Crystal, Space group, Case, Theory, Remark, Result, lab value
Ba4CoCuO6, C2/m, -, r2SCAN+rVV10, -, heat of formation -2.3 eV per atom, -
Ga3Al2P2Sb3, R3m, -, DFT-r2SCAN, -, volume per atom 25 Å³ per atom, -
TiS3, Cmcm, -1.5% biaxial strain in the (010) plane, HSE06+D3(BJ), -, calculated lowest direct bandgap 0.862 eV; energy relative to the unstrained structure 5.489 meV per atom; average of the two in-plane principal stresses (tension taken as positive) -3.010 GPa, "unstrained TiS3 (P21/m): band gap 0.9 eV (77 K, photocurrent spectroscopy)"
Ba2YSbO6, R-3, -, GAM, -, heat of formation -2.4 eV per atom, -
AgNO4Zn, I-4, -, TPSS, doubtful: it includes the strain energy of another functional's geometry, heat of formation -0.2 eV per atom, -
CuO2Sc, P-42_1m, -, DFT-PBEsol, -, calculated electronic band gap 0.8 eV, "CuO2Sc (3-layer polytype, R-3m): optical gap 3.88 eV (powder, UV-vis absorption spectra)"
S7SeTi2W2, P3m1, -, GFN1-xTB (tight binding), doubtful: it relaxed to a cell whose proportions differ from the given one's by over 8%, density of states within about 0.4 eV of the Fermi energy 0.534 states/eV per atom, -
CdMgO2, Pmmn, -, MACE-MPA-0 (machine-learned potential), -, heat of formation -1.9 eV per atom, -
Cd4O3Te, P-43m, -, DFT-HSE06, doubtful: it includes the strain energy of another functional's geometry, formation energy referenced to the F-43m phases of CdTe and CdO 171.4 meV per atom, -
PdRh2Ti3, P4/mmm, -, vdW-DF-cx, -, calculated electronic band gap 0.0 eV, -
Zr4SnGe, Imma, -, r2SCAN+D3(BJ)-ATM+SOC, -, volume per atom 21 Å³ per atom, -
CsIBr2, P63/mmc, -, DFT-r2SCAN, -, low-frequency dielectric constant 5, -
Ag, -, -0.8% uniaxial strain along [111], EAM (force field), -, energy relative to the unstrained structure 0.499 meV per atom; uniaxial normal stress (compression negative) -1.172 GPa, -
CuRh, I4_1/amd, -, DFT-r2SCAN, -, volume per atom 13 Å³ per atom, -
rock-salt HgS, Fm-3m, -, DFT (LDA), without LO-TO splitting, ω_max(Γ) 157 cm^-1, HgS (P3121): highest zone-centre phonon 342 cm⁻¹ (Raman and infrared spectroscopy)
K2HfCl4Br2, I4/m, on the lattice of Rb2HfCl4Br2, DFT-HSE06, -, calculated lowest direct bandgap 5.053 eV, -
Cl3NaSn, R3c, -, PET-MAD-S 1.6 (machine-learned potential), -, c44 5.69 GPa; highest zone-center phonon frequency of the computed cell 266.1 cm^-1; Poisson's ratio (Hill) 0.253; vL (polycrystal) 2.355 km s⁻¹; transverse wave speed cT in a polycrystalline solid 1.354 km s⁻¹; θD from elastic constants 143.6 K, -
Ni5Ta, Cmmm, on the lattice of VNi5, MACE-MPA-0 (machine-learned potential), -, lowest zone-centre optic mode frequency (negative when imaginary) 143.7 cm^-1, -
orthorhombic CuGeO3, -, -, HSE06+D3(BJ), not the ground state; without LO-TO splitting, ω_max(Γ) 900 cm^-1, "highest zone-centre phonon 880 cm⁻¹ (orthorhombic, powder, 300 K, FT-Raman spectroscopy)"
N2SnY2, I4/mmm, -, DFT-PBEsol, -, K0 104 GPa, -
BaCu2In, R3m, -, DFT-HSE06, -, lowest zone-centre optic mode frequency (negative when imaginary) 52.24 cm^-1, -
Al2GaN3, I4/mmm, -2.4% biaxial strain in the (001) plane, DFT-r2SCAN, -, (001) out-of-plane strain 2.229 %, -
SrMg2Hf2O7, I4/mmm, -, DFT-r2SCAN, without LO-TO splitting, ω_max(Γ) 797 cm^-1, -
F8Li5Lu, I-4m2, -, SevenNet-l3i5 (machine-learned potential), -, lowest zone-centre optic mode frequency (negative when imaginary) 80.50 cm^-1, -